First-principles data

DFT-PBE gives Mg4Nd6Co12Pd (Im-3m) a cell volume per atom of 17.8 Å3/atom. In the lab, unstrained ZnS (F-43m) shows a volume of 19.78 Å³/atom (diffraction). PW91 predicts that sphalerite (ZnS) (uniaxial strain ∥ [111]: -2%) has a cell volume per atom of 20.3 Å3/atom. In experiments on PbTiO3 (P4mm) at ambient pressure, the volume is 12.68 Å³/atom (298 K, diffraction). DFT-PBEsol gives cubic PbTiO3 (Pm-3m) (at 12 GPa) a cell volume per atom of 11.4 Å3/atom. DFT-PBEsol gives InMn2AlSn2 (P4mm) (spin-unpolarized) a N(E) within ~0.4 eV of EF of 1.213 states/eV per atom. DFT-PBE predicts that Cd2SeTe (P-6m2) has a lattice parameter a of 4.201 Å, a lattice parameter c of 6.948 Å, a mass density of 6.745 g cm⁻³ and a mean nearest-neighbour distance of 2.957 Å. LAK gives MgZn4Se5 (R3m) (lattice parameters set to CdZn4Se5 values) a harmonic mean of the directional hole effective masses of 0.401 m₀. DFT-PBEsol gives TiHfCN (P4/mmm) (under biaxial strain of +1% in the (001) plane) a cell volume per atom of 10.9 Å3/atom. DFT-PBEsol gives Sc3InN4 (P4/mmm) (uniaxial strain ∥ [100]: +2%) a total energy per atom referenced to zero strain of 4.899 meV per atom and a uniaxial normal stress (compression negative) of 6.852 GPa. WC predicts that In3AlP4 (P-43m) (+1.2% biaxial strain in the (001) plane) has a cell volume per atom of 24.2 Å3/atom. DFT-PBE gives GdGa3O6 (R3) a ΔHf of -2.15 eV atom⁻¹. PET-MAD-S 1.6 (machine-learned potential) predicts that Zn5HgSe2Te4 (P3m1) (remark: without LO-TO splitting) has a highest-frequency Γ mode without LO–TO splitting of 227 cm-1. HSE06@PBE predicts that SnSi3O8 (C2/m) ((100) biaxial strain, ε∥ = +1%, ε⊥ = 0) has a computed band gap Eg of 5.17 eV. MACE-MPA-0 (machine-learned potential) gives ScPbSe2I (I-4m2) a bulk modulus K of 36 GPa. HSEsol predicts that InGa2As3 (Imm2) ((010) biaxial strain, ε∥ = +1%, ε⊥ = 0) has a computed band gap Eg of 0.68 eV. DFT-PBE gives Pb6S3SeTe2 (C2/m) (uniaxial strain ∥ [100]: -1.6%) a cell volume per atom of 30.0 Å3/atom. Experiment gives InN (P63mc) a Debye temperature of 660 K (298 K). DFT-PBE gives rock-salt InN (Fm-3m) a ν_VRH of 0.251, a polycrystalline longitudinal sound velocity of 5.909 km/s, a transverse acoustic velocity vT in polycrystalline form of 3.408 km/s and a Debye temperature from elastic constants of 478.5 K.